DFT results

Q: What does DFT (LDA) give for WReS4 [P-6m2] (on the lattice of TiReS4)?
A: The theoretical Eg is 0.00 eV.

Q: What does GFN1-xTB (tight binding) give for NbTi5O12 [C2/m] (-2.4% biaxial strain in the (001) plane)?
A: The strain-induced change in total energy is 10.16 meV atom⁻¹ and the average in-plane stress (σxx + σyy)/2 (tensile > 0) is -7.550 GPa.

Task: estimate the DFT-PBEsol result for Sr2HfSnO6 [P4/m] (remark: doubtful).
Answer: average electron effective mass 0.46 mₑ

Task: estimate the PBEsol+D3(BJ) result for BaBiS2F [P4/nmm].
Answer: V/N 23.6 Å³/atom

Q: What does CHGNet 0.3.0 (machine-learned potential) give for ZrVN2 [P4/mmm] (+1.5% uniaxial strain along [110])?
A: The V/N is 10.8 Å³/atom.

Experiment gives unstrained Fe4N (Pm-3m) an ordered moment of 2.98 μB (for Fe, at the cube corner, the larger of two, by neutron diffraction).
Q: What does BLYP give for Fe4N [Pm-3m] (on the lattice of V4N)?
A: The mean density of states in a window of roughly ±0.2 eV centred on EF is 1.020 states/eV per atom, the spin polarisation near the Fermi level is -73.22 % and the largest local spin magnetic moment μ_spin is 2.951 μB.

In experiments on PbS0.5Se0.5 (alloy, Fm-3m), the band gap is 0.33 eV (300 K).
Q: What does DFT (LDA) give for Pb2SSe [Amm2]?
A: The theoretical min. direct gap is 0.802 eV.

Task: estimate the BLYP result for GaC [P63/mmc] (remark: doubtful).
Answer: average Fermi velocity 6.588 10⁵ m/s

Task: estimate the DFT-PBEsol result for Ga2AlAs3 [P3m1] (+2.4% biaxial strain in the (0001) plane).
Answer: (0001) out-of-plane strain -1.181 %

Q: What does LAK give for YInGaN3 [C2/m]?
A: The theoretical min. direct gap is 1.614 eV.

Q: What does SevenNet-0+D3(BJ) (machine-learned potential) give for InAlPAs [P3m1] (-0.5% biaxial strain in the (0001) plane) (remark: without LO-TO splitting)?
A: The top zone-centre optical mode is 399 cm^-1.

Task: estimate the DFT (LDA) result for MoReSe4 [P-6m2] (on the lattice of MoReS4).
Answer: mean density of states in a window of roughly ±0.2 eV centred on EF 0.458 states/eV per atom